First-principles data

At the PBEsol level, NiRu$_5$ (space group #187) (at the lattice parameters of Ru$_5$Pt) shows a calculated band gap of 0.0 eV. Experiment gives TiO2 (I41/amd) a band gap of 3.2 eV (anatase, bulk value). At the HSE06 level, anatase (TiO$_2$) shows a calculated band gap of 3.6 eV. According to PBEsol+DMFT, La3CuNi (space group Cmcm) has a calculated band gap of 0.0 eV. At the HISS level, Hg$_4$SnSe$_4$Te (space group #160) shows a calculated band gap of 0.0 eV. As measured, YTaO4 (C2/c) has a band gap of 5.0 eV (transmittance). According to PBEsol, M-YTaO4 (space group C2/c) has a calculated band gap of 4.0 eV. At the HSE06 level, GaAuMg$_2$Se$_4$ (space group #121) (at p = 2 GPa) shows a calculated band gap of 2.0 eV. According to TPSSh, Cd$_2$SrN$_2$ (space group #164) (remark: doubtful: the k-mesh, or the interpolation on it, may be too coarse) has a calculated band gap of 0.2 eV. According to HSE06, CdPd (space group #51) has a calculated band gap of 0.0 eV. At the HSEsol level, Ta$_3$Te (space group #223) shows a calculated band gap of 0.0 eV. According to LDA, Hf$_2$GeSb$_3$ (space group #115) has a calculated band gap of 0.0 eV. At the HSE06 level, Al$_2$Ga$_3$TlAs$_6$ (space group #156) shows a calculated band gap of 0.6 eV. At the HSE06 level, AlAu$_2$Ag (space group #8) (at the lattice parameters of MgAu$_2$Al) shows a calculated band gap of 0.0 eV.